We ran MACE-MPA-0 (machine-learned potential) on CFeRe2Sn [#123] (remark: not the ground state) and found that its average volume per atom is 13.0 A^3/atom.
When double perovskite La2LiO6Ru (-0.75% [010] uniaxial strain) is calculated with MACE-MPA-0 (machine-learned potential) (remark: not the ground state), the average volume per atom is 12.6 A^3/atom. In the lab, unstrained La2LiO6Ru (P21/c) shows a volume of 12.20 Å³/atom (diffraction).
We ran DFT (LDA) on Ge2Ga2Te5 [R3m] and found that its average volume per atom is 25.8 A^3/atom.
We ran DFT (PBEsol) on AsCdMg2P [#25] (-1.2% [010] uniaxial strain) and found that its average volume per atom is 20.2 A^3/atom.
When delafossite CuInO2 (biaxial ε∥ = -2%, (0001) plane) is calculated with PET-OMat-S+D3(BJ) (machine-learned potential), the average volume per atom is 13.5 A^3/atom. Experiment gives unstrained CuInO2 (R-3m) a volume of 13.60 Å³/atom (diffraction).
When BrNi3PSb2 [#5] (+0.75% [100] uniaxial strain) is calculated with DFT (PBEsol), the average volume per atom is 17.2 A^3/atom.
When fluorite O2Pr is calculated with PET-OMat-S (machine-learned potential), the average volume per atom is 15.6 A^3/atom. In experiments on it, the volume is 13.08 Å³/atom (diffraction).
We ran DFT (PBE) on GeSnV6 [#200] (biaxial ε∥ = -1.5%, (001) plane) and found that its average volume per atom is 14.2 A^3/atom.